Computed values

HSEsol run on AlLa₂O₆Sc (R3̄, no. 148), (0001)-plane biaxial strain: +1.6% finished: computed direct gap E_g,dir = 6.013 eV
PBE run on zinc-blende AlAs (F-43m), +0.75% biaxial strain in the (001) plane (remark: without LO-TO splitting) finished: top zone-centre optical mode = 343 1/cm [expt.: unstrained AlAs (zinc blende, F-43m): highest zone-centre phonon 363 cm⁻¹ (Raman)]
PBE0@PBE run on SSeW, freestanding sheet, biaxial in-plane strain ε = +3% finished: computed direct gap E_g,dir = 2.555 eV
LDA run on GaP (gallium(III) phosphide) (P6₃/mmc, no. 194), at p = 1.5 GPa finished: D(E) averaged from about 0.2 eV below to about 0.2 eV above E_F = 0.168 states/eV per atom, average v_F = 2.916 10⁵ m/s
PBE run on CoCl2, sheet, +1% uniaxial strain in its plane, at right angles to a shortest lattice vector finished: ionization potential = 6.29 eV
MACE-MPA-0 (machine-learned potential) run on Eu₂MgO₃ (Immm, no. 71), (010)-plane biaxial strain: -2.4% finished: mean atomic volume = 13.8 Å^3/atom
SevenNet-l3i5 (machine-learned potential) run on LaZnSbO (P4/nmm) finished: mean atomic volume = 21.8 Å^3/atom
PBEsol run on ordered Rb₀.₅Li₀.₅F (C2/c, no. 15), +2% strain along the [100] axis, no transverse cell relaxation finished: computed energy gap = 6.27 eV
CHGNet 0.3.0 (machine-learned potential) run on FeB (iron monoboride) (Pnma, no. 62), -4.5% [100] uniaxial strain finished: E(ε) − E(0) = 6.260 meV/atom, σ (uniaxial, tension positive) = -5.625 GPa
PBEsol run on B₂MnNiP₂ (Pm, no. 6), (010)-plane biaxial strain: +2.4% finished: first-shell P bond distance (max.) = 2.445 Å, out-of-plane strain normal to (010) = -2.243 %
PBE+U run on Sr2BiVO6 (I4mm) finished: magnetic moment = 0.00 μB per atom
PET-OMAD-S (machine-learned potential) run on CdHgSSe (P3m1, no. 156), (0001)-plane biaxial strain: -1% finished: mean atomic volume = 26.4 Å^3/atom